First-principles data

Q: What does PBEsol give for triclinic ScAu3O6 (P-1, triclinic)?
A: The mean electron effective mass is 1.71 m_e.

Q: What does r²SCAN+D3(BJ) give for orthorhombic HfPtO4 (Cmmm, orthorhombic) (initialized in the P2/m phase)?
A: The volume is 12 Å³/atom.

Q: What does HSE06 give for hexagonal zirconium monoxide ((0001) plane strained biaxially by +0.5%)?
A: The density of states within about 0.2 eV of the Fermi level is 0.021 states/eV per atom.

Task: estimate the HISS+SOC result for fluorite-type PtSn2 ((111) plane strained biaxially by -0.75%).
Answer: density of states within about 0.2 eV of the Fermi level 0.267 states/eV per atom, mean Fermi velocity 9.440 10⁵ m/s, energy relative to the unstrained cell 1.365 meV/atom and mean in-plane stress, positive in tension -1.280 GPa

Q: What does rVV10 give for Fe2Ga2O5 (P-3m1) (spins alternating (11-20) planes)?
A: The volume is 12 Å³/atom.

Q: What does HSE06 give for V4ZrS10 (P-3m1) (-3% biaxial strain in the (0001) plane)?
A: The calculated band gap is 0.0 eV.

Q: What does HSE06 give for Ca2InSbO6 (R3)?
A: The formation energy is -2.3 eV/atom.

Q: What does r²SCAN+D3(BJ) give for triclinic C14H10N4O4 (P-1, triclinic) (under uniaxial strain of -2.4% in the [100] direction, other dimensions fixed)?
A: The calculated band gap is 2.8 eV.

Q: What does PBEsol give for monoclinic IrAuS4 (P2/m, monoclinic)?
A: The formation energy is -0.3 eV/atom.

Q: What does MACE-MPA-0+D3(BJ) (machine-learned potential) give for trigonal Sn4TeS7 (P3m1, trigonal)?
A: The bulk modulus is 36 GPa.

Q: What does HSE06@PBE give for a free-standing 2D crystal of WMoS3Te (remark: doubtful)?
A: The electron affinity is 4.2 eV.

Q: What does r²SCAN give for Y4LuP5 (I4/m) (+3% biaxial strain in the (001) plane, other dimensions held)?
A: The density of states within about 0.2 eV of the Fermi level is 0.059 states/eV per atom, the energy relative to the unstrained cell is 27.11 meV/atom and the mean in-plane stress, positive in tension is 6.041 GPa.

Q: What does PBEsol give for hexagonal TiPdGe (P-62m, hexagonal) (under uniaxial strain of +0.8% in the [0001] direction)?
A: The calculated band gap is 0.0 eV.

Q: What does PBEsol+DMFT give for tetragonal VPd5Te (P4/mmm, tetragonal)?
A: The largest lasting moment of a d shell in the paramagnet is 2.162 μB and the largest instantaneous moment of a d shell is 2.660 μB.

Q: What does HSE06 give for cubic TbPtP (F-43m, cubic)?
A: The largest spin moment on one atom is 5.934 μB.

Q: What does r²SCAN give for LaGaN2 (P3121) (-3.6% uniaxial strain along [0001])?
A: The volume is 15 Å³/atom.

Q: What does HSE03 give for Zr3NbMg2C2 (P-3m1) (P3m1 order with 0% unlike pairs) (remark: doubtful: it includes the strain energy of another functional's geometry)?
A: The energy relative to the P3m1 order with 17% unlike pairs is -1.393 meV/atom.

Task: estimate the HSE06 result for orthorhombic BaCaTi2O6 (Pmm2, orthorhombic).
Answer: calculated band gap 3.8 eV

Task: estimate the PBEsol result for monoclinic MoZrW2C4 (P2/m, monoclinic).
Answer: bulk modulus 340 GPa

Q: What does r²SCAN give for Ta2Au3 (I4/mmm) (+2% uniaxial strain along [100])?
A: The lattice constant c is 20.36 Å, the density is 18.04 g/cm³, the mean distance to the nearest neighbour is 2.870 Å, the shortest distance from Au to its first shell of neighbours is 2.863 Å, the longest distance from Au to its first shell of neighbours is 2.997 Å and the mean transverse strain is -0.618 %.

Task: estimate the r²SCAN0 result for B20 RuGe (P213, cubic) (under uniaxial strain of +0.75% in the [001] direction) (remark: doubtful).
Answer: calculated smallest direct gap 1.452 eV
Experiment gives unstrained RuGe (B20 cubic, P213) a band gap of 0.15 eV (ceramic, electrical resistivity).

Q: What does r²SCAN give for GaVSe4 (Pnc2) (remark: without LO-TO splitting)?
A: The highest zone-center phonon frequency is 266 cm-1.

Q: What does HSE06 give for Pb2Mg6Se4Te3S (Fmm2) (-1% biaxial strain in the (001) plane)?
A: The lattice constant a is 8.666 Å, the lattice constant b is 8.790 Å, the lattice constant c is 26.12 Å, the density is 4.310 g/cm³, the mean distance to the nearest neighbour is 2.641 Å and the shortest distance from Te to its first shell of neighbours is 2.757 Å.

Task: estimate the SG4 result for tetragonal Zr2NiGa (P4/mmm, tetragonal).
Answer: density of states within about 0.2 eV of the Fermi level 0.879 states/eV per atom and mean Fermi velocity 2.942 10⁵ m/s